First-principles data

| formula | symmetry | case | method | remark | result | observed |
|---|---|---|---|---|---|---|
| Mg2CdZn3O6 | Cm, No. 8 | biaxial ε∥ = +0.5%, (001) plane | PBE | doubtful: the differences between the cells may be largely numerical noise or rounding | hole conductivity effective mass (directional harmonic mean) 0.722 m_0 | - |
| In4AlBN6 | P3m1, No. 156 | - | r²SCAN | - | hole conductivity effective mass (directional harmonic mean) 0.306 m_0 | - |
| SrAl2ZrO6 | R32, No. 155 | - | PBE | doubtful | hole conductivity effective mass (directional harmonic mean) 1.942 m_0 | - |
| CdPbO2 | P4mm, No. 99 | - | r²SCAN+rVV10 | - | hole conductivity effective mass (directional harmonic mean) 0.973 m_0 | - |
| Cd2AlIn3O8 | R-3m, No. 166 | +3.6% biaxial (0001) strain at constant perpendicular cell length | LDA | doubtful | hole conductivity effective mass (directional harmonic mean) 1.738 m_0 | - |
| SrCaGaTaO6 | I-4, No. 82 | biaxial ε∥ = +1.2%, (001) plane | r²SCAN | doubtful | hole conductivity effective mass (directional harmonic mean) 1.852 m_0 | - |
| trigonal cesium antimony chloride | P321, No. 150 | - | LDA | - | hole conductivity effective mass (directional harmonic mean) 0.913 m_0 | - |
| BaCaF4 | R-3m, No. 166 | biaxial ε∥ = -0.75%, (11-20) plane | PBE+D3 | doubtful | hole conductivity effective mass (directional harmonic mean) 3.506 m_0 | - |
| InAlO3 | P63/mmc, No. 194 | - | PBE | - | hole conductivity effective mass (directional harmonic mean) 1.479 m_0 | - |
| ZrSi2N4 | R3m, No. 160 | - | LDA | doubtful | hole conductivity effective mass (directional harmonic mean) 1.103 m_0 | - |
| Zn5SeTe4 | R3m | - | PBE+D3 | - | hole conductivity effective mass (directional harmonic mean) 0.198 m_0 | - |
| GeC7 | P-43m | +1% biaxial strain in the (001) plane | PBE | - | hole conductivity effective mass (directional harmonic mean) 0.347 m_0; ΔE vs. the undeformed cell 2.489 meV/atom; ⟨σ∥⟩ (tension positive) 7.290 GPa | - |
| paraelectric lithium niobate | - | - | PBE | - | hole conductivity effective mass (directional harmonic mean) 1.830 m_0 | - |
| Cs4BiTaCl12 | R-3m, No. 166 | biaxial ε∥ = -1%, (0001) plane | PBE | - | hole conductivity effective mass (directional harmonic mean) 3.167 m_0; ΔE vs. the undeformed cell 0.268 meV/atom; ⟨σ∥⟩ (tension positive) -0.118 GPa | - |
| zinc-blende cadmium telluride | F-43m, No. 216 | - | LDA | - | hole conductivity effective mass (directional harmonic mean) 0.137 m_0 | hole mass = 0.63 m_e |
| barium aluminum tantalate | Fm-3m, No. 225 | - | r²SCAN | doubtful | hole conductivity effective mass (directional harmonic mean) 1.215 m_0 | - |
| Sr2HfTiO6 | Amm2 | +1.2% shear strain between [001] and [100] | LDA | doubtful | hole conductivity effective mass (directional harmonic mean) 1.323 m_0 | - |
| MgZnGe2O6 | C2/c, No. 15 | - | PBE | doubtful | hole conductivity effective mass (directional harmonic mean) 2.358 m_0 | - |
| Ba2ZrTiO6 | P4/mmm, No. 123 | - | r²SCAN | doubtful | hole conductivity effective mass (directional harmonic mean) 1.202 m_0 | - |
| NaLiY2Se4 | Cm, No. 8 | - | mBJ | - | hole conductivity effective mass (directional harmonic mean) 0.564 m_0 | - |
| rhombohedral molybdenum disulfide | - | biaxial ε∥ = -1%, (0001) plane | non-SCC DFTB+LJ (tight binding) | - | hole conductivity effective mass (directional harmonic mean) 0.707 m_0 | unstrained MoS2 (2H, P63/mmc): hole mass = 0.8 m_e (in the basal plane, 20 K, ARPES) |
| cubic RbPbBr3 | Pm-3m | on the lattice of CsPbBr3 | LDA | - | hole conductivity effective mass (directional harmonic mean) 0.137 m_0 | - |
| In2ScGa2AlN6 | Cm, No. 8 | under uniaxial strain of -0.5% in the [001] direction | LDA | - | hole conductivity effective mass (directional harmonic mean) 1.157 m_0 | - |
| Sc5In2GaN8 | Cm, No. 8 | under uniaxial strain of -0.75% in the [100] direction | LAK | - | hole conductivity effective mass (directional harmonic mean) 0.870 m_0 | - |